First-principles data

DFT-r2SCAN predicts that AgMo (space group R-3m) (remark: doubtful: it includes the strain energy of another functional's geometry) has a formation energy of 0.57 eV per atom.
rev-vdW-DF2 gives Pt2SSe3 (space group Pm) (Pm order with 42% unlike pairs) a D(E) averaged from about 0.4 eV below to about 0.4 eV above E_F of 0.284 states/eV per atom and a relative energy vs. P2/m ordering of -0.107 meV per atom.
PET-OMat-S (machine-learned potential) gives Nb2WHfO8 (space group C2/m) (remark: without LO-TO splitting) a highest-frequency Γ mode without LO–TO splitting of 734 1/cm.
DFT-PBE gives GeSi2O6 (space group C2) ((010) biaxial strain, ε = +2.4%) a longest Si bond length in the first coordination shell of 1.649 Å and an out-of-plane strain normal to (010) of -0.714 %.
DFT-PBEsol predicts that Cs2SnPbI6 (space group P4/m) has a conduction-band effective mass of 0.16 m_0.
DFT-r2SCAN predicts that Cu3Ag3Sn2 (space group P4mm) (-4.5% biaxial strain in the (001) plane) has an a-axis length of 3.144 Å, a unit-cell parameter c of 13.44 Å, a density of 9.396 g/cm3, a mean nearest-neighbour (NN) spacing of 2.719 Å, a shortest bond length from Sn to its first coordination sphere of 2.794 Å and a longest Sn bond length in the first coordination shell of 3.937 Å.
DFT-HSE06 gives iron phosphorus trisulfide (FePS3) (space group C2/m) ((001) biaxial strain, ε = +1.2%) (remark: not the ground state) a computed lowest direct bandgap of 2.713 eV and a highest spin moment of any atom of 3.525 Bohr magnetons. Experimentally, unstrained FePS3 (monoclinic layered, C2/m) has an ordered moment of 4.52 μB (single crystal, for Fe, 2 K, single-crystal neutron diffraction).
DFT-PBE predicts that Cr9Os5Pt (space group Cmm2) has an a-axis length of 13.03 Å, a b of 13.25 Å and a unit-cell parameter c of 4.571 Å.